r2SCAN+rVV10 run on Ta3WTi2C6 in P-3m1, No. 164, -1% axial strain in the [11-20] direction finished: average volume per atom = 10.6 Å³ per atom
DFT-r2SCAN run on Mg3Y3PtCu2 in P-62m, No. 189, under 4 GPa finished: lattice parameter a = 7.223 Å, unit-cell edge length c = 4.051 Å, volumetric mass density = 6.004 g/cm3, mean distance to the closest neighbouring atom = 2.801 Å, distance from magnesium to the closest atom in its first coordination shell = 2.682 Å, maximum first-shell Mg–neighbour separation r_max = 3.283 Å
DFT-PBEsol run on MnPt2 in I4_1/amd, No. 141 finished: magnetic moment per atom = 0.00 μ_B/atom
r2SCAN+D3(BJ) run on C42F28 in P-1, No. 2 finished: average volume per atom = 12.1 Å³ per atom
DFT-r2SCAN run on ordered Mg0.4Cd0.4Zn0.2S in Imm2, No. 44 finished: lattice parameter a = 4.016 Å, b-axis lattice constant = 4.017 Å, unit-cell edge length c = 28.55 Å, volumetric mass density = 3.599 g/cm3, mean distance to the closest neighbouring atom = 2.438 Å
PET-OMat-S (machine-learned potential) run on Ga4NP2Sb in P3m1, No. 156 finished: Hill-averaged shear modulus GH = 30.52 GPa, E_VRH = 79.54 GPa, elastic stiffness coefficient c11 = 97.81 GPa, elastic stiffness coefficient c12 = 48.59 GPa, elastic stiffness coefficient c13 = 44.00 GPa, elastic stiffness coefficient c33 = 144.1 GPa
WC run on IrB2 in Pmmn, No. 59, under 10 GPa finished: calculated energy band gap = 0.00 eV
DFT-HSE06 run on Ta4Ir5P5 in I-4, No. 82, under 4 GPa finished: average volume per atom = 17.3 Å³ per atom
TASK run on V3Te2Se4 in Cm, No. 8 finished: DOS within ~0.2 eV of EF = 0.451 states/eV per atom
DFT-PBEsol run on CuNbO3 in R-3, No. 148 finished: average volume per atom = 11.1 Å³ per atom; vs measured: CuNbO3 (C2/m): volume = 13.54 Å³/atom (diffraction)
GW (G0W0 from r2SCAN) run on Pb2SnHf3O9 in Cmmm, No. 65, with the lattice vectors of Pb2SnTi3O9 finished: calculated Eg^dir = 2.802 eV, median of the energy distribution of optical transitions = 7.331 eV
DFT-HSE06 run on Na2SrSe2 in P-3m1, No. 164, -2% equibiaxial strain in (11-20) finished: calculated energy band gap = 3.38 eV